DFT results

With HSE06@PBE, we obtain for the (0 1 0) surface plane of SnSiO$_{4}$ (Cmmm, #65) (12.9 Å thick) a calculated band gap of 3.42 eV.
With DFT (PBEsol), we obtain for the (1 1 0) surface plane of Sc$_{4}$AlN$_{5}$ (I4/mmm, #139) (8.8 Å thick) a calculated band gap of 0.31 eV.
With HSE06@PBE, we obtain for the (0 0 1) surface plane of trirutile-type MgTa$_{2}$O$_{6}$ (18.4 Å thick) a calculated band gap of 4.66 eV. In experiments on bulk MgTa2O6 (P42/mnm), the band gap is 4.28 eV (absorption edge in optical transmission).
With r2SCAN meta-GGA, we obtain for the (1 0 0) surface plane of WVO$_{4}$ (Cmmm, #65) (6.6 Å thick) (remark: not the ground state) a calculated band gap of 0.00 eV.
With HSE06 hybrid DFT, we obtain for the (0 0 1) surface plane of Ba$_{2}$TiO$_{4}$ (I4/mmm, #139) (20.2 Å thick) a calculated band gap of 3.16 eV.
Calculations on the (11$\bar{2}$0) surface plane of AlBN$_{2}$ (P3m1, #156) (7.1 Å thick) with HSE06@PBE yield a calculated band gap of 3.63 eV.
Calculations on a (110) film of InSb (about 9 Å thick, with Bi for the outermost Sb) with HSE06@PBE yield a calculated band gap of 0.98 eV.
Calculations on the (11-20) surface of L11 PtCu (R-3m) (6.8 Å film) with r2SCAN meta-GGA yield a calculated band gap of 0.00 eV.